DFT results

rock salt TaC (Fm-3m), at 5 GPa | DFT (PBEsol) | elastic constant C44: 186.7 GPa | Poisson's ratio (Hill average): 0.232 | longitudinal speed of sound in a polycrystal: 6.801 km/s | transverse speed of sound in a polycrystal: 4.016 km/s | elastic Debye temperature: 599.5 K [measured: TaC (B1, Fm-3m) at ambient pressure: C44 = 153 GPa (single crystal, ultrasonics); TaC (Fm-3m) at ambient pressure: Poisson's ratio = 0.24 (experiment of Brown et al. 1966); TaC (NaCl type, Fm-3m) at ambient pressure: Debye temperature = 616 K (calorimetric)]
ZrHfC2 (P4/mmm), on the lattice of ZrTaC2 | PET-OMat-S (machine-learned potential) | elastic constant C44: 160.7 GPa | Poisson's ratio (Hill average): 0.228 | longitudinal speed of sound in a polycrystal: 7.280 km/s | transverse speed of sound in a polycrystal: 4.319 km/s | elastic Debye temperature: 621.6 K